Calculated properties

## FeReP (P-62m)
r2SCAN results
volume: 12 Å³/atom

## LaEuAs (I4/mmm)
r2SCAN results
volume: 29 Å³/atom

## Mg2PtBe (P63/mmc)
r2SCAN+rVV10 results
volume: 16 Å³/atom

## NbCuBr<sub>4</sub>Cl<sub>2</sub> (P1)
r2SCAN+D4 results
volume: 28 Å³/atom

## Na2Li3CuO4 (C2/m)
r2SCAN results
volume: 11 Å³/atom

## CuCr2O4 (P21/c)
PBE+U results
volume: 10 Å³/atom
lab value: CuCr2O4 (I41/amd): volume = 10.10 Å³/atom (293 K, diffraction)

## LiSr2AlGe2 (Imm2)
r2SCAN results
volume: 26 Å³/atom

## PtTe<sub>2</sub> (P6<sub>3</sub>/mmc)
r2SCAN+rVV10 results
volume: 32 Å³/atom
lab value: PtTe2 (P-3m1): volume = 24.43 Å³/atom (diffraction)

## CaGeB<sub>3</sub> (C2/m)
PBE results
volume: 13 Å³/atom

## TlF (Cmcm)
PBE results
volume: 24 Å³/atom
lab value: TlF (Pma2): volume = 21.63 Å³/atom (diffraction)

## Ba3SiTeS4 (Pnma)
HSEsol results
volume: 29 Å³/atom

## Cs2MnCl6 (Fm-3m)
PBE results
volume: 32 Å³/atom

## Ga<sub>4</sub>B<sub>3</sub>O<sub>9</sub>F<sub>3</sub> (P2)
r2SCAN results
volume: 9 Å³/atom

## PbSnTe2 (R-3m)
r2SCAN+rVV10 results
volume: 33 Å³/atom

## Y<sub>2</sub>ICl<sub>5</sub> (Amm2)
r2SCAN+rVV10 results
volume: 33 Å³/atom

## KBO<sub>2</sub> (I-42d)
HSE06 results
volume: 10 Å³/atom
lab value: KBO2 (R-3c): volume = 14.37 Å³/atom (diffraction)

## AuTlTe (P6<sub>3</sub>/mmc), NSP calculation
r2SCAN results
volume: 30 Å³/atom

## V<sub>2</sub>NaCsO<sub>6</sub> (I4/mmm)
r2SCAN results
volume: 19 Å³/atom

## SnLa (Pm-3m), NSP calculation
r2SCAN results
volume: 31 Å³/atom

## AgNa<sub>3</sub>O<sub>2</sub> (Ibam)
r2SCAN+rVV10 results
volume: 14 Å³/atom
lab value: volume = 14.68 Å³/atom (diffraction)

## delafossite YCuO2 (R-3m)
PBEsol results
volume: 15 Å³/atom

## orthorhombic SiCH₅Br (Cmc2₁, no. 36)
r2SCAN+D4 results
volume: 15 Å³/atom

## NiMgRb<sub>2</sub>Br<sub>6</sub> (P4/mmm)
r2SCAN+rVV10 results
volume: 28 Å³/atom

## YCeCa<sub>2</sub>O<sub>5</sub> (Cmcm)
r2SCAN+U results
volume: 15 Å³/atom